When RbZnSb [P-6m2] is calculated with DFT-PBE, the net magnetic moment μ is 0.0 μB per atom. We ran DFT-HSE06 on Li2MgGeO4 [P2/m] and found that its calculated minimum direct band gap is 5.51 eV. Experiment gives Li2MgGeO4 (orthorhombic Pmn2_1, Pmn21) a band gap of 5.47 eV (powder, 300 K, diffuse reflectance spectroscopy). When PbSnF6 [R-3] is calculated with DFT-PBE, the calculated density is 6.28 g/cm3, the energy above the convex hull of competing phases is -59 meV atom⁻¹ and the cohesive energy (E_coh) is 4.05 eV atom⁻¹. When LiAl(CN2)2 [Pnnm] is calculated with DFT-PBEsol, the net magnetic moment μ is 0.0 μB per atom. When RbKLaNbO5 [P4/nmm] is calculated with DFT-HSE06, the net magnetic moment μ is 0.0 μB per atom. When Si(BO3)Cl [P-3] is calculated with DFT-HSE06, the calculated minimum direct band gap is 7.57 eV. When SbNH2Cl8 [C2] is calculated with r2SCAN+D4, the calculated density is 2.56 g/cm3 and the energy above the convex hull of competing phases is 131 meV atom⁻¹. When Zr2N2Se [P63/mmc] is calculated with r2SCAN+rVV10, the net magnetic moment μ is 0.0 μB per atom.